Task: estimate the HSE06 result for Li3VS4 (P-43m).
Answer: calculated band-gap energy 2.98 eV

Q: What does r2SCAN+D4 give for monoclinic C3H4O2Se (P21, No. 4)?
A: The formation energy from the elements is -0.37 eV atom⁻¹.

Task: estimate the r2SCAN+rVV10 result for cubic Cs2MgHgF6 (Fm-3m, No. 225).
Answer: atomic volume 16.3 Å³ per atom

When Na3SbS4 (P-421c) is measured, the volume is 23.39 Å³/atom (diffraction).
Task: estimate the r2SCAN result for tetragonal Na3SbS4 (P-421c).
Answer: atomic volume 23.3 Å³ per atom

Task: estimate the r2SCAN result for tetragonal Mn3Fe5 (P4/mmm, No. 123).
Answer: net magnetic moment μ 2.06 μB per atom

Task: estimate the r2SCAN result for triclinic K3Ag(CN)3 (P-1, No. 2).
Answer: energy above the convex hull of competing phases 273 meV/atom

Q: What does r2SCAN give for orthorhombic AgMgAlF6 (Pmc21, No. 26)?
A: The calculated lowest direct bandgap is 3.49 eV.

Task: estimate the PBE result for monoclinic CaSiB2O6 (C2/c, No. 15).
Answer: atomic volume 8.4 Å³ per atom